1. HfN [P6₃/mmc], (101̄0) facet, t_film = 13.5 Å: MS-B86bl calculated band-gap energy 0.0 eV [expt.: bulk HfN (Fm-3m): band gap = 0 eV (a metal, no gap)]
2. NiSeS [P2₁3]: optB86b-vdW calculated band-gap energy 0.0 eV